How well do first-principles methods describe C17H10N5O8S4 (P-1)?

Volume: calculated: rVV10 11.57 Å³/atom | expt.: 11.90 Å³/atom (200 K, diffraction)